Q: What does PBEsol give for the (001) facet of marcasite FeTe2 (9.6 Å thin film)?
A: The magnetization M is 0.26 μB/atom.

Task: estimate the PBEsol result for ordered Ba0.5Sr0.5TiO3 (P4/mmm).
Answer: cell volume per atom 12.2 Å³ per atom

Task: estimate the PBEsol result for CoCrSi2 (P2_1).
Answer: magnetization M 0.12 μB/atom

Q: What does BLYP give for the (001) facet of B1 MgS (10.4 Å thin film)?
A: The calculated min. direct gap is 3.086 eV.

Q: What does PBE+D3 give for the (0001) facet of LiAg2 (P-3m1) (13.6 Å thin film)?
A: The electron work function is 4.02 eV.

Q: What does PBE give for a Se substitutional on P (next to 6 Mn and 3 Ni) in MnNiP (P-62m) (substituted fraction x = 1/9)?
A: The unit-cell parameter a is 5.904 angstrom, the unit-cell parameter c is 3.483 angstrom, the ⟨d_NN⟩ (dopant site, 9-fold coordination) is 2.505 angstrom and the ΔV_atom/V_atom is 2.306 %.

Task: estimate the HSE06 result for N substituting for O (next to 4 Zn) in CdZn2O3 (P3m1) (16.7% N) (remark: doubtful).
Answer: total magnetic moment per cell 0.360 Bohr magnetons and max. atomic spin moment m_s 0.243 Bohr magnetons

Q: What does PBE give for HfTi2N2O (I4mm) (remark: doubtful: it includes the strain energy of another functional's geometry)?
A: The formation energy is -1.99 eV/atom.

Q: What does PBEsol give for a thin film exposing the (10-10) face of BaMg2 (~11 Å thick, outermost Mg replaced by Na)?
A: The average nearest-neighbor distance is 3.319 angstrom, the vertical distance between the top and bottom atoms is 10.03 angstrom and the shortest interatomic distance between a substituted site and the remainder of the film is 3.391 angstrom.

Task: estimate the SevenNet-l3i5 (machine-learned potential) result for a F substitutional on O in cuprite Cu2O (substituted fraction x = 1/8).
Answer: ΔE_sub 0.63 eV

Task: estimate the PBE result for a P substitutional on Se (site 1 of 5) in TeSe5 (P1) (substituted fraction x = 1/25).
Answer: unit-cell parameter a 4.507 angstrom, b-axis length 6.692 angstrom, unit-cell parameter c 6.811 angstrom, ⟨d_NN⟩ (dopant site, 2-fold coordination) 2.302 angstrom and ΔV_atom/V_atom -3.092 %

Q: What does PBEsol give for the neutral In vacancy in CuPt-type In0.5Ga0.5P (28-atom simulation cell) (remark: doubtful: the moment doesn't fit the electron count, so bands are partly filled on this k-mesh)?
A: The total magnetic moment per cell is 0.690 Bohr magnetons and the max. atomic spin moment m_s is 0.144 Bohr magnetons.

Q: What does PBE give for a thin film exposing the (001) face of LuN (~10 Å thick, outermost Lu replaced by La)?
A: The average nearest-neighbor distance is 2.330 angstrom, the vertical distance between the top and bottom atoms is 7.623 angstrom and the shortest interatomic distance between a substituted site and the remainder of the film is 2.403 angstrom.

Task: estimate the AM05 result for Ti5NbC3N3 (Cm).
Answer: density of electronic states g(E) within roughly 0.4 eV on either side of the Fermi level 0.327 states/eV per atom

Task: estimate the PBE+D3(BJ) result for Janus SnSSe (P3m1).
Answer: cell volume per atom 24.0 Å³ per atom

Q: What does PBEsol give for AsP3Nb4O16 (P1)?
A: The calculated band-gap energy is 2.21 eV.

Q: What does PBE give for the (110) facet of CaCl2 (Fm-3m) (9.4 Å thin film)?
A: The calculated min. direct gap is 4.632 eV.
Measurements on bulk CaCl2 (Pnnm) find a band gap of 10.5 eV (single crystal, XPS and quantum yield).

Q: What does PBE give for the (10-10) facet of ordered Mg0.5Zn0.5Se (P6_3mc) (7.2 Å thin film)?
A: The E_vac − E_CBM is 4.26 eV.

Task: estimate the AM05 result for SnTi2O6 (C2).
Answer: formation energy -2.39 eV/atom

Q: What does PBE give for ordered Ba0.5Sr0.5ZrO3 (Fm-3m) (remark: doubtful: the cell and its end members may not have kept one structure)?
A: The BaZrO3–SrZrO3 mixing energy (Pm-3m endmembers as reference) is 3.132 meV per atom.

Task: estimate the PBE result for a Hf substitutional on Ta in Ta2O5 (Pmmn) (12.5% Hf-doped) (remark: doubtful: the moment doesn't fit the electron count, so bands are partly filled on this k-mesh).
Answer: total magnetic moment per cell 0.749 Bohr magnetons and max. atomic spin moment m_s 0.090 Bohr magnetons

Q: What does GFN1-xTB (tight binding) give for 3R-MoS2 (remark: doubtful: it relaxed to a cell whose proportions differ from the given one's by over 8%)?
A: The cell volume per atom is 17.8 Å³ per atom.
When MoS2 (R3m) is measured, the volume is 17.68 Å³/atom (diffraction).

Task: estimate the PBE result for an Ag substitutional on Bi in YPtBi (F-43m) (substituted fraction x = 1/8) (remark: doubtful).
Answer: ΔE_sub 1.75 eV

Q: What does optB88-vdW give for a neutral H interstitial in ordered Ge0.8125Si0.1875 (Cm) (in the germanium-rich limit, using a cell of 32 atoms) (remark: doubtful: it includes the strain energy of another functional's geometry)?
A: The E_form is 1.03 eV.